Simulation summary

We ran DFT-r2SCAN on Na3Cu2OsO6 (space group P-1) and found that its cell volume per atom is 10.9 Å3/atom.
When Mn2TlSbTe (space group Cmcm) is calculated with DFT-r2SCAN, the cell volume per atom is 28.5 Å3/atom.
When BiHgOBr (space group No. 129) is calculated with r2SCAN+rVV10, the cell volume per atom is 23.1 Å3/atom.
We ran DFT-r2SCAN on cerium rhodium boride (CeRh$_4$B$_4$) (space group No. 137) and found that its cell volume per atom is 11.8 Å3/atom.
We ran DFT-r2SCAN on CsBaBr3 (space group Cmcm) and found that its cell volume per atom is 42.3 Å3/atom.
When barium strontium yttrium oxide (Ba$_2$SrY$_4$O$_9$) (space group No. 161) is calculated with BEEF-vdW, the cell volume per atom is 17.1 Å3/atom.
When lithium chromium fluoride (Li$_2$CrF$_6$) (space group No. 136) is calculated with DFT-r2SCAN, the cell volume per atom is 10.2 Å3/atom. When Li2CrF6 (P21/c) is measured, the volume is 10.38 Å³/atom (diffraction).
When intermetallic Cs$_2$Na$_2$PdSn$_4$ (space group No. 15) is calculated with DFT-PBE, the cell volume per atom is 38.8 Å3/atom.
When rhombohedral lead manganese tungstate (space group R3m, No. 160) is calculated with r2SCAN+U, the cell volume per atom is 13.7 Å3/atom.
We ran DFT-r2SCAN on iron nitride (FeN) (space group No. 225) and found that its cell volume per atom is 9.4 Å3/atom. Measurements on FeN (F-43m) find a volume of 9.99 Å³/atom (diffraction).
We ran r2SCAN+U on Sr3Co2O7 (space group I4/mmm) and found that its cell volume per atom is 12.4 Å3/atom.
We ran optB86b-vdW on AgBiSBr$_2$ (space group No. 63) and found that its cell volume per atom is 25.9 Å3/atom.
We ran DFT-r2SCAN on Li$_2$Ca$_5$B$_2$N$_6$ (space group No. 5) and found that its cell volume per atom is 13.5 Å3/atom.
We ran DFT-r2SCAN on calcium cobalt germanide (CaCo$_2$Ge$_2$) (space group No. 139) and found that its cell volume per atom is 15.9 Å3/atom.
When γ-Ag$_2$WO$_4$ is calculated with r2SCAN+rVV10, the cell volume per atom is 14.3 Å3/atom.
When cesium thallium silver selenide (CsTlAg$_2$Se$_2$) (space group No. 164) is calculated with r2SCAN+rVV10, the cell volume per atom is 28.4 Å3/atom.
When intermetallic K$_2$AgBi (space group No. 63) is calculated with DFT-PBE, the cell volume per atom is 37.0 Å3/atom. Measurements on K2AgBi (C2221) find a volume of 35.01 Å³/atom (diffraction).
We ran DFT-r2SCAN on ScMgCu4Si4 (space group P4/mmm) (no spin) and found that its cell volume per atom is 14.7 Å3/atom.
We ran DFT-r2SCAN on potassium lead tin telluride (K$_2$PbSnTe$_4$) (space group No. 121) and found that its cell volume per atom is 36.9 Å3/atom.
When magnesium vanadium oxide (Mg$_3$V$_2$O$_5$) (space group No. 11) is calculated with DFT-r2SCAN, the cell volume per atom is 9.5 Å3/atom.
When UZrIr6 (space group P4/mmm) is calculated with DFT-r2SCAN, the cell volume per atom is 15.9 Å3/atom.
When Sc4Rh3Ge4 (space group C2/m) is calculated with DFT-r2SCAN, the cell volume per atom is 17.0 Å3/atom.
When NaPO$_3$NH$_3$ (space group No. 173) is calculated with DFT-r2SCAN, the cell volume per atom is 9.5 Å3/atom.
When Lu2ReRu3Al2 (space group Pn-3m) is calculated with DFT-r2SCAN, the cell volume per atom is 15.8 Å3/atom.